DFT results

Task: estimate the r2SCAN meta-GGA result for FeIr3 in I4/mmm.
Answer: incompressibility 312 GPa

Task: estimate the r2SCAN meta-GGA result for BaMg5Ag2 in Immm.
Answer: crystallographic density D_x 3.83 g/cm3, energy above the convex hull of competing phases 25 meV per atom and density of states at the Fermi level 0.62 per eV per atom

Q: What does HSE06 hybrid DFT give for ErMn2O5 in Pbam?
A: The atomic volume is 11 Å³/atom.
In the lab, it shows a volume of 10.78 Å³/atom (diffraction).

Q: What does RPBE give for the (011) facet of Nd3Pt4Zn4 in Immm?
A: The ΔE_H (RPBE) is -0.22 eV, the RPBE-calculated adsorption energy E_ads for CH3 is 0.71 eV and the RPBE adsorption energy of H relative to that of CH3 is -0.93 eV.

Q: What does RPBE give for the (111) facet of Co10GaB3 in Fm-3m?
A: The ΔE_H (RPBE) is -0.44 eV, the ΔE_Cl (RPBE) is -1.49 eV and the RPBE adsorption energy difference E_ads(H) − E_ads(Cl) is 1.05 eV.

Task: estimate the r2SCAN meta-GGA result for the (110) facet of CaCrO3 in Pnma.
Answer: semilocal electron affinity χ = E_vac − E_C 4.77 eV and semilocal IP 5.16 eV

Task: estimate the HSE06 hybrid DFT result for NaIn(SeO4)2 in C2/m.
Answer: computed min. direct gap 4.66 eV

Task: estimate the r2SCAN meta-GGA result for NiGaAlO4 in P4122.
Answer: crystallographic density D_x 5.42 g/cm3, energy above the convex hull of competing phases -28 meV per atom and cohesive energy E_c 5.52 eV atom⁻¹

Task: estimate the r2SCAN meta-GGA result for ZnIn2SnP4 in I-42m.
Answer: atomic volume 24 Å³/atom

Q: What does DFT (PBEsol) give for the (101) surface of LaPd2Ga in Pnma?
A: The surface formation energy is 1.1 J m-2.

Task: estimate the r2SCAN meta-GGA result for PdAu in R-3m.
Answer: incompressibility 170 GPa

Q: What does r²SCAN0 give for Y8Sc7GaO24 in P-1?
A: The heat of formation is -3.8 eV atom⁻¹.

Task: estimate the r2SCAN meta-GGA result for the (101) facet of La3PtSn in Pnma.
Answer: surface formation energy 0.8 J m-2

Task: estimate the HSE06 hybrid DFT result for Ag2MgSiO4 in Pc.
Answer: atomic volume 13 Å³/atom

Q: What does the study of adsorption in HSE06+D4 (starting from r²SCAN's structures) give for the (110) facet of Ti2Si2O7 in C2/m?
A: The HSE06-D4 adsorption energy of H2O is -1.03 eV, the HSE06-D4 adsorption energy of NH3 is -1.22 eV and the ΔE_ad(H2O) − ΔE_ad(NH3) from D4-corrected HSE06 is 0.18 eV.

Task: estimate the r2SCAN meta-GGA result for the (111) surface of Zr2Pt in I4/mcm.
Answer: E_vac − E_F 3.8 eV

Task: estimate the r²SCAN+rVV10, against HSE06's band edges result for the hydrogen interstitial in As4Se3 in Pnma (remark: relaxed again to a volume 10% larger than its try's).
Answer: deepest defect energy level (above the VBM or below the CBM, whichever is closer) 0.91 eV, E_C − E_D 1.13 eV, acceptor level above the VBM 1.24 eV and formation energy of interstitial H⁺ with the Fermi level at the valence band maximum 0.77 eV

Task: estimate the r2SCAN meta-GGA result for AgGa16Sn7O32 in Cm.
Answer: crystallographic density D_x 5.22 g/cm3, energy above the convex hull of competing phases 123 meV per atom and cohesive energy E_c 4.66 eV atom⁻¹

Task: estimate the r²SCAN+rVV10 result for Tl2HgSnSe4 in I-42m.
Answer: atomic volume 28 Å³/atom

Q: What does r2SCAN meta-GGA give for Li4TeO5 in P-1?
A: The total magnetic moment per atom is 0.0 μ_B/atom.

Q: What does r2SCAN meta-GGA give for CaAs2O6 in P-31m?
A: The total magnetic moment per atom is 0.0 μ_B/atom.

Task: estimate the RPBE result for the (101) facet of Pd6B in C2/c.
Answer: surface formation energy 1.2 J m-2

Q: What does the RPA on formation and cohesion (on r²SCAN's orbitals) give for NiRhSn4 in I422 (remark: from white Sn)?
A: The formation energy from exact exchange plus RPA correlation (EXX+RPA) is -0.34 eV atom⁻¹.

Q: What does HSE06 hybrid DFT give for Tl2BaCr2O8 in R-3m?
A: The heat of formation is -1.7 eV atom⁻¹.